crystal, symmetry, system, method, remark, result, measured
Ti3Te4, -, "(110) film, about 7 Å thick, with Se for the outermost Te", r2SCAN, -, calculated electronic band gap 0.0 eV, -
O8 Si1 Ti2 Zr1, "Cmmm, no. 65", "(010) face, 9.7 Å thin film", r2SCAN, -, calculated electronic band gap 1.5 eV, -
Fe2 Mn1 Ni1, "R-3m, no. 166", -, r2SCAN, doubtful, softest optical mode frequency at q = 0 (negative if unstable) 98.42 cm^-1, -
ordered ZnS0.75Te0.25, "R3m, no. 160", "(11-20) face, 7.8 Å thin film", r2SCAN+D3(BJ)-ATM, -, electron affinity χ 3.3 eV, -
Co3 Os1 V4, "Im-3m, no. 229", -, HSE06, doubtful: it includes the strain energy of another functional's geometry, formation energy referenced to the Pm-3m phases of VCo and VOs -44.86 meV/atom, -
Ge3 Nb8 Si3 Ti2, "P1, no. 1", "neutral Ge_{Nb} center (site 2 of 4), 32-atom cell, μi = μi(pure element)", OFR2, doubtful: it includes the strain energy of another functional's geometry, E_f 1.9 eV, -
F4 O2 Rb2 Te1, -, "(110)-oriented slab, ~10 Å thick ({10-10} of the parent hexagonal lattice)", HSE06, -, electron affinity χ 2.1 eV, -
Al2 C2 Cr1 Ti3, "P3m1, no. 156", "neutral V_{Ti} center (site 1 of 3), supercell of 32 atoms", mBEEF, doubtful, cell spin magnetic moment 4.379 μB, -
Au1 Ca2 Pd3, "R-3m, no. 166", "neutral Au_{Pd} center, supercell of 24 atoms", HSE06, -, mean density of states in a window of roughly ±0.4 eV centred on EF 0.300 states/eV per atom, -
Ag4 Sc1 Ti1, "P4/mmm, no. 123", "Pt_{Ag} center (next to 5 Ag, 4 Sc and 1 Ti), 1 out of 16", LDA, -, mean density of states in a window of roughly ±0.4 eV centred on EF 0.586 states/eV per atom; electron spin polarization in an energy window around EF 8.38 %; cell spin magnetic moment 1.817 μB; largest atomic spin magnetic moment 0.392 μB, -
diindium sulfide, "P31m, no. 157", "(10-10) face, 11.4 Å thin film", SevenNet-0 (machine-learned potential), doubtful, surface energy 0.2 J/m^2, -
Mo1 S4 Ta1, "P-6m2, no. 187", "As_{S} center (next to 3 Mo), 1 out of 16", optB88-vdW, -, mean density of states in a window of roughly ±0.4 eV centred on EF 0.528 states/eV per atom, -
Fe2 Ga1 Pd1 Pt1 Si1, "P4mm, no. 99", -, SevenNet-0 (machine-learned potential), -, volume per atom 13 Å^3/atom, -
Pd3 Pt3 Ti2, "P6_3/mmc, no. 194", "neutral Pt_{Pd} center, supercell of 48 atoms", r2SCAN, -, mean density of states in a window of roughly ±0.4 eV centred on EF 0.362 states/eV per atom, -
Ag2 Au1 F6 Ga1, "C2/m, no. 12", "neutral Cu_{i} center, 30-atom cell, μi = μi(pure element)", HSE06, doubtful: it includes the strain energy of another functional's geometry, E_f 1.3 eV, -
MnPd2O6, P-31m, -, rVV10, -, calculated largest energy gap near the Fermi level 0.607 eV; calculated E_gap (HOMO-LUMO) 0.607 eV, -
Ir3 La2 Mn1 Si4, "P-4m2, no. 115", -, MS1, -, mean density of states in a window of roughly ±0.4 eV centred on EF 0.615 states/eV per atom; electron spin polarization in an energy window around EF -0.98 %; largest atomic spin magnetic moment 3.330 μB, -
Cd3 Hg1 S1 Se3, "Amm2, no. 38", -, Stillinger-Weber (force field), -, K0 56 GPa, -
Fe1 Ir2 Rh1, -, "(100)-oriented slab, thickness ≈ 8 Å, indexed as {110} in the underlying tetragonal cell, Ru substituted for the outermost Fe", PBEsol, -, total magnetic moment per atom 0.3 μ_B/atom, -
Hg1 S2 Te3 Zn4, "Cm, no. 8", "(010) face, 8.3 Å thin film", PBEsol, -, electron affinity χ 3.7 eV, -
Co3 Ru1 V4, "Im-3m, no. 229", -, HSE06, -, calculated electronic band gap 0.0 eV, -
Sn2WMo2S10, P1, "Bi substituting for Sn, 1 in 4", LDA, doubtful: it includes the strain energy of another functional's geometry, energy of substitution 0.6 eV, -
Na3YCl6, R-3, -, WC, -, volume per atom 26 Å^3/atom, "Na3YCl6 (P21/c): volume 25.23 Å³/atom (293 K, diffraction)"
zirconium disulphide, -, two-dimensional crystal, HSE06, -, electron affinity χ 5.1 eV, -